First-principles data

According to DFT (PBEsol), NbIr in No. 123 has a unit cell dimension a of 2.841 Å, a c of 3.854 Å, a density of 15.22 g/cm3 and a ⟨dNN⟩ of 2.784 Å. As measured, it has a = 2.848, c = 3.859 Å (diffraction) and a density of 15.2 g/cm³ (L1_0).
At the DFT (PBEsol) level, TiSiC2 in P-4m2 (-2% biaxial strain in the (110) plane) shows a unit cell dimension a of 3.188 Å, a c of 4.514 Å, a density of 3.623 g/cm3, a ⟨dNN⟩ of 1.928 Å, a minimum first-shell coordination distance d_min of Si of 1.902 Å and a largest Si–ligand distance in the first coordination shell of 1.902 Å.
At the DFT (PBE) level, AuIn₂ in No. 225 (ε_[001] = +0.5%, uniaxial) shows an electronic density of states near the Fermi level (within about 0.2 eV) of 0.351 states/eV per atom, a Fermi-surface average of vF of 11.64 10⁵ m/s, a strain-induced change in total energy of 0.003 meV/atom and a uniaxial stress (+ tensile, − compressive) of 0.183 GPa.
According to DFT-LDA, KH in No. 225 has a Poisson's ratio (Voigt–Reuss–Hill average) of 0.210, a longitudinal sound velocity vl (polycrystalline) of 4.590 km/s, a S-wave velocity of the polycrystalline material of 2.781 km/s and a Debye temperature from elastic wave velocities of 334.9 K.
According to SCAN, MgZn₂O₃ in No. 139 (remark: doubtful: it includes the strain energy of another functional's geometry) has a formation enthalpy of -2.06 eV per atom.
At the PET-OMat-S (machine-learned potential) level, HgZn₂S₃ in No. 119 shows a volume of 22.3 A^3/atom.
According to PBE+D3(BJ), NaCl-type LaTe has a volume of 32.8 A^3/atom. When it is measured, the volume is 33.22 Å³/atom (diffraction).
At the PET-OMAD-S (machine-learned potential) level, Ti₂CN in No. 123 shows an isotropic shear modulus μ (Hill approximation) of 177.1 GPa, a VRH-averaged elastic modulus E of 432.7 GPa, a largest normal-mode wavenumber at the simulation cell's Brillouin-zone center of 635.4 1/cm, a formation energy referenced to the Fm3̄m phases of TiC and TiN of -48.22 meV/atom, a Poisson's ratio (Voigt–Reuss–Hill average) of 0.222 and a longitudinal sound velocity vl (polycrystalline) of 9.673 km/s. In experiments on Ti2CN (alloy, Fm-3m), the Young's modulus is 430 GPa (sound velocity) and the Poisson's ratio is 0.17 (sound velocity).
According to PBE+D4, zinc-blende AlP (under +2.25% shear between [001] and [110]) has a calculated minimum direct band gap of 3.221 eV. When unstrained AlP (zincblende, F-43m) is measured, the smallest direct gap is 3.63 eV (at zone centre, extrapolated to 0 K).
According to DFT (PBE), TiNbMoAl in No. 216 (in the unit cell of TiNbMoRu) has a calculated electronic band gap of 0.00 eV.
According to PET-OMat-S (machine-learned potential), Hf₂CN in No. 123 has a volume of 12.1 A^3/atom.
At the r2SCAN0 level, Ti₂Pt₂GeSi in No. 115 (under +4.5% shear between [001] and [110]) shows a calculated electronic band gap of 2.34 eV.